With GGA-PBEsol, we obtain for In2GaP3 (P-4m2) a directional harmonic mean hole mass ⟨1/mh*⟩⁻¹ of 0.145 mₑ.
With PET-OMat-S (machine-learned potential), we obtain for Cd7HgSe7Te (P3m1) a lowest zone-center optical phonon frequency (negative if imaginary) of 16.05 cm-1.
With GGA-PBEsol, we obtain for Sr3CaSe4 (Pm-3m) (+2.25% shear strain between [110] and [001]) an ε(0) of 13.
With WC, we obtain for Cd3HgZn4Te8 (R3m) (remark: doubtful: it includes the strain energy of another functional's geometry) an E_f of -0.3 eV atom⁻¹.
Calculations on MnRh2Ni6 (C2/m) with BLYP yield a DOS within ~0.2 eV of EF of 1.552 states/eV per atom, a spin polarisation of the electronic states near the Fermi level of -7.57 % and a largest local spin magnetic moment μ_spin of 2.798 Bohr magnetons.
Calculations on IrGe (Pnma) with r²SCAN yield a length of lattice vector a of 5.565 Å, a lattice parameter b of 3.581 Å, a lattice constant c of 6.280 Å, a ρ_calc of 14.06 g/cm³ and a mean NN distance of 2.478 Å. Measurements on IrGe (Pnma) find a = 5.611, b = 3.49, c = 6.281 Å (diffraction, on the paper's own axes).
Calculations on tetragonal Ni8Mo (I4/mmm) with EAM (force field) yield an elastic stiffness c44 of 126.2 GPa, an isotropic Poisson ratio (VRH) of 0.321, a polycrystalline longitudinal elastic wave velocity vl of 5.326 km s⁻¹, an aggregate shear-wave velocity VS of 2.736 km s⁻¹ and a ΘD (elastic) of 406.9 K.
Calculations on triclinic BiAg6SbS4Se4 (P1) with r²SCAN yield an E_f of -0.1 eV atom⁻¹.
With GGA-PBEsol, we obtain for tetragonal TiMgO3 (P4mm) (on the lattice of MgHfO3) (remark: doubtful) a me* of 0.94 mₑ.
Calculations on rhombohedral Be2KBO3H2 (R32) with r²SCAN yield a ρ_calc of 1.960 g/cm³, a mean NN distance of 1.552 Å, a length of lattice vector a of 4.440 Å, a lattice constant c of 17.56 Å and a first-shell ⟨d⟩ at the H site of 1.438 Å.
With r²SCAN, we obtain for trigonal CdSb2 (P-3m1) a ρ_calc of 6.973 g/cm³, a mean NN distance of 3.023 Å, a length of lattice vector a of 4.203 Å, a lattice constant c of 5.541 Å and a minimum pair distance r_min around Cd sites of 3.077 Å.
Calculations on Sc6TeO4 (C2/m) with r²SCAN yield a DOS within ~0.4 eV of EF of 0.386 states/eV per atom.
With r2SCAN+rVV10, we obtain for triclinic C6H4F8N2O6 (P-1) (-1% uniaxial strain along [100]) (remark: doubtful) a me* of 8.34 mₑ.
Calculations on monoclinic AuCl3 (P21/c) with r2SCAN+rVV10 yield a calculated VBM–CBM gap of 1.4 eV.
With r²SCAN, we obtain for cotunnite (PbCl2) (Pnma) a directional harmonic mean hole mass ⟨1/mh*⟩⁻¹ of 1.912 mₑ.
With r²SCAN, we obtain for rhombohedral Y5P4Sb (R-3m) (-3% biaxial strain in the (10-10) plane) a DOS within ~0.2 eV of EF of 0.142 states/eV per atom, a strain energy per atom of 24.78 meV per atom and a mean in-plane stress σ∥ (positive = tensile) of -5.513 GPa.
Calculations on PbSO3 (P21/m) (+2.4% shear strain between [010] and [100]) with HSE06@PBE yield a calculated lowest direct bandgap of 4.359 eV.
Calculations on rhombohedral Al5Ga2Sb7 (R3m) (-1% biaxial strain in the (0001) plane) with r²SCAN yield an out-of-plane strain normal to (0001) of 0.501 %.
With GFN1-xTB (tight binding), we obtain for rhombohedral InBi3Se6 (R-3m) (R-3m order with 0% unlike pairs) a volume per atom of 25 Å3/atom.
Calculations on Nb4Ir4Ga2BiSb (I-4) with r²SCAN yield a calculated lowest direct bandgap of 0.615 eV.
Calculations on orthorhombic In3Pb7O2 (Cmmm) with MACE-MPA-0 (machine-learned potential) (remark: without LO-TO splitting) yield a top zone-centre optical mode of 313 cm-1.
Calculations on cubic AlMoNb2 (Fm-3m) with r²SCAN (remark: without LO-TO splitting) yield a top zone-centre optical mode of 322 cm-1.
Calculations on Sc2NbVO8 (I-4m2) with MACE-MPA-0 (machine-learned potential) yield a volume per atom of 13 Å3/atom.
Calculations on C22H18Cl2N2Pd (P-1) (at 4 GPa) with rVV10 (remark: without LO-TO splitting) yield a top zone-centre optical mode of 3159 cm-1.